Ge5SSe3Te (space group R3m), under biaxial strain of -1% in the (0001) plane; r2SCAN; lattice constant a 3.907 Å; lattice constant c 54.52 Å; density 5.252 g/cm³; mean distance to the nearest neighbour 2.628 Å; shortest distance from Te to its first shell of neighbours 2.743 Å; longest distance from Te to its first shell of neighbours 3.292 Å
TiSrF6 (space group R-3m), under biaxial strain of -2.25% in the (0001) plane; r2SCAN; lattice constant a 6.996 Å; lattice constant c 7.072 Å; density 4.146 g/cm³; mean distance to the nearest neighbour 1.950 Å; shortest distance from Ti to its first shell of neighbours 1.861 Å; longest distance from Ti to its first shell of neighbours 1.861 Å
MgCd3S3Se (space group Pm); r2SCAN; lattice constant a 6.772 Å; lattice constant b 4.171 Å; lattice constant c 7.226 Å; density 4.367 g/cm³; mean distance to the nearest neighbour 2.517 Å; β of the conventional cell 90.00 °
VSe (space group P6_3/mmc), [0001] axis strained uniaxially by +1%; r2SCAN (remark: not the ground state); lattice constant a 3.779 Å; lattice constant c 6.261 Å; density 5.572 g/cm³; mean distance to the nearest neighbour 2.685 Å; shortest distance from Se to its first shell of neighbours 2.685 Å; longest distance from Se to its first shell of neighbours 2.685 Å; vs expt.: unstrained VSe (hexagonal, P63/mmc): a = 3.587, c = 5.989 Å
YCaSi2 (space group Amm2); r2SCAN; lattice constant a 3.843 Å; lattice constant b 4.389 Å; lattice constant c 10.67 Å; density 3.417 g/cm³; mean distance to the nearest neighbour 2.734 Å
Zn4MgSSe4 (space group I-4m2), [001] axis strained uniaxially by -1%; HSE06; lattice constant a 4.036 Å; lattice constant c 28.27 Å; density 4.569 g/cm³; mean distance to the nearest neighbour 2.449 Å; shortest distance from Se to its first shell of neighbours 2.463 Å; longest distance from Se to its first shell of neighbours 2.549 Å
CdCl2 (space group R-3m); r²SCAN+D3(BJ); lattice constant a 3.838 Å; density 4.087 g/cm³; mean distance to the nearest neighbour 2.639 Å; mean distance from Cl to its 3 nearest neighbours 2.639 Å; vs expt.: CdCl2 (rhombohedral, R-3m): density 4.08 g/cm³ (298 K)
GaBNP (space group P3m1), under 2 GPa; r2SCAN; lattice constant a 3.176 Å; lattice constant c 5.342 Å; density 4.465 g/cm³; mean distance to the nearest neighbour 1.774 Å; shortest distance from N to its first shell of neighbours 1.581 Å; longest distance from N to its first shell of neighbours 1.581 Å
Sc3SiN (space group P4/mbm); r2SCAN; lattice constant a 6.085 Å; lattice constant c 4.398 Å; density 3.609 g/cm³; mean distance to the nearest neighbour 2.316 Å
Ir3Rb2CsS6 (space group Cm), under biaxial strain of -2% in the (001) plane; HSE06; lattice constant a 6.300 Å; lattice constant b 10.91 Å; lattice constant c 7.616 Å; density 7.082 g/cm³; mean distance to the nearest neighbour 2.593 Å; shortest distance from Ir to its first shell of neighbours 2.367 Å
InNi2Ti3 (space group P4/mmm); r2SCAN; lattice constant a 2.947 Å; lattice constant c 10.53 Å; density 6.824 g/cm³; mean distance to the nearest neighbour 2.638 Å; mean distance from In to its 12 nearest neighbours 2.999 Å
ZrTeS4 (space group C2/m); HSE06+D3; lattice constant a 13.60 Å; lattice constant b 3.705 Å; lattice constant c 6.529 Å; density 3.979 g/cm³; mean distance to the nearest neighbour 2.576 Å; β of the conventional cell 118.3 °
PdGeS4 (space group P-1); r²SCAN+D3(BJ); lattice constant a 3.455 Å; lattice constant b 5.963 Å; lattice constant c 5.897 Å; density 4.463 g/cm³; mean distance to the nearest neighbour 2.376 Å; mean distance from Ge to its 6 nearest neighbours 2.399 Å
Al5InN4As2 (space group R3); r2SCAN; lattice constant a 6.016 Å; lattice constant c 18.11 Å; density 3.997 g/cm³; mean distance to the nearest neighbour 1.981 Å
WZnO4 (space group P2/c), [010] axis strained uniaxially by -1%; HSE06; lattice constant a 4.709 Å; lattice constant b 5.693 Å; lattice constant c 4.923 Å; density 7.883 g/cm³; mean distance to the nearest neighbour 1.862 Å; shortest distance from O to its first shell of neighbours 1.778 Å; vs expt.: WZnO4 (P2/c): a = 4.689 Å (single crystal, 293 K, single-crystal X-ray diffraction, on the paper's own axes); unstrained WZnO4 (P2/c): density 7.8 g/cm³ (experimental density)
AlLiRb2H6 (space group P-3m1); r2SCAN; lattice constant a 5.873 Å; lattice constant c 4.870 Å; density 2.408 g/cm³; mean distance to the nearest neighbour 2.020 Å; mean distance from Rb to its 18 nearest neighbours 3.234 Å
VS2 (space group R3m), [1-100] axis strained uniaxially by -1.2%; r²SCAN+D3(BJ); lattice constant a 3.144 Å; lattice constant c 17.99 Å; density 3.693 g/cm³; mean distance to the nearest neighbour 2.340 Å; shortest distance from S to its first shell of neighbours 2.339 Å; longest distance from S to its first shell of neighbours 2.353 Å
CdAgCl3 (space group C2/m); PBEsol; lattice constant a 16.30 Å; lattice constant b 3.958 Å; lattice constant c 7.497 Å; density 4.521 g/cm³; mean distance to the nearest neighbour 2.518 Å; β of the conventional cell 97.33 °
KAgSe (space group P4/nmm); HSE06; lattice constant a 4.544 Å; lattice constant c 7.694 Å; density 4.724 g/cm³; mean distance to the nearest neighbour 2.990 Å; shortest distance from Se to its first shell of neighbours 2.809 Å; longest distance from Se to its first shell of neighbours 2.809 Å; vs expt.: a = 4.52, c = 7.59 Å, density 4.84 g/cm³ (PbFCl type, X-ray density, X-ray diffraction)
GeBi2S4 (space group R-3m), under 1.5 GPa; r²SCAN+rVV10; lattice constant a 3.932 Å; lattice constant c 36.80 Å; density 6.257 g/cm³; mean distance to the nearest neighbour 2.706 Å; mean distance from the S site to its first shell of neighbours 2.790 Å
ordered ScTe0.5Se0.5 (space group P-6m2), [0001] axis strained uniaxially by +4.5%; r2SCAN; lattice constant a 3.886 Å; lattice constant c 7.124 Å; density 5.286 g/cm³; mean distance to the nearest neighbour 2.828 Å; shortest distance from Se to its first shell of neighbours 2.790 Å; longest distance from Se to its first shell of neighbours 2.790 Å
Sc2ZrPdPt2 (space group C2/c), +1% biaxial strain in the (001) plane; r2SCAN; lattice constant a 5.590 Å; lattice constant b 15.26 Å; lattice constant c 5.495 Å; density 9.890 g/cm³; mean distance to the nearest neighbour 2.754 Å; shortest distance from Zr to its first shell of neighbours 2.747 Å
SnCu4 (space group I4/m), under biaxial strain of -0.8% in the (001) plane; r2SCAN; lattice constant a 5.898 Å; lattice constant c 3.853 Å; density 9.238 g/cm³; mean distance to the nearest neighbour 2.543 Å; shortest distance from Sn to its first shell of neighbours 2.648 Å; longest distance from Sn to its first shell of neighbours 2.707 Å
InCrCu2O4 (space group C2/m); PBEsol (remark: not the ground state); lattice constant a 5.419 Å; lattice constant b 3.140 Å; lattice constant c 11.41 Å; density 6.124 g/cm³; mean distance to the nearest neighbour 1.884 Å; β of the conventional cell 90.12 °
wolframite-type VInO4 (space group P2/c), under biaxial strain of +3% in the (001) plane; r2SCAN; lattice constant a 4.880 Å; lattice constant b 5.800 Å; lattice constant c 4.821 Å; density 5.595 g/cm³; mean distance to the nearest neighbour 1.838 Å; shortest distance from In to its first shell of neighbours 2.100 Å; vs expt.: unstrained VInO4 (phase not stated): density 4.61 g/cm³ (crystalline phase)
Al3Co2Rh (space group P4/mmm); r2SCAN; lattice constant a 2.896 Å; lattice constant c 8.576 Å; density 6.967 g/cm³; mean distance to the nearest neighbour 2.480 Å; mean distance from Rh to its 14 nearest neighbours 2.705 Å
Ba2Br5 (space group Ibam); r2SCAN; lattice constant a 8.664 Å; lattice constant b 17.02 Å; lattice constant c 6.299 Å; density 4.821 g/cm³; mean distance to the nearest neighbour 3.228 Å; shortest distance from Br to its first shell of neighbours 3.149 Å
LuLaO3 (space group P3m1), under 3 GPa; PBEsol; lattice constant a 3.731 Å; lattice constant c 5.796 Å; density 8.599 g/cm³; mean distance to the nearest neighbour 2.259 Å; shortest distance from La to its first shell of neighbours 2.311 Å; longest distance from La to its first shell of neighbours 2.588 Å
Rb2NaCaF6 (space group Fm-3m), at 6 GPa; r2SCAN; lattice constant a 8.505 Å; density 3.757 g/cm³; mean distance to the nearest neighbour 2.288 Å; shortest distance from Na to its first shell of neighbours 2.103 Å; longest distance from Na to its first shell of neighbours 2.103 Å; change in volume -11.20 %
TeO2 (space group P2_12_12_1); r2SCAN; lattice constant a 4.407 Å; lattice constant c 8.762 Å; density 5.636 g/cm³; mean distance to the nearest neighbour 1.875 Å; vs expt.: a = 4.343 Å (single crystal, 296 K, single-crystal X-ray diffraction, on the paper's own axes); TeO2 (P41212): density 5.9 g/cm³
ZnKP (space group P6_3/mmc); r2SCAN; lattice constant a 4.059 Å; lattice constant c 10.15 Å; density 3.106 g/cm³; mean distance to the nearest neighbour 2.714 Å; vs expt.: a = 4.09, c = 10.14 Å (diffraction)
Zn2HgS3 (space group Cm); HSE06; lattice constant a 6.824 Å; lattice constant b 3.939 Å; lattice constant c 10.02 Å; density 5.414 g/cm³; mean distance to the nearest neighbour 2.380 Å; mean distance from Zn to its 4 nearest neighbours 2.378 Å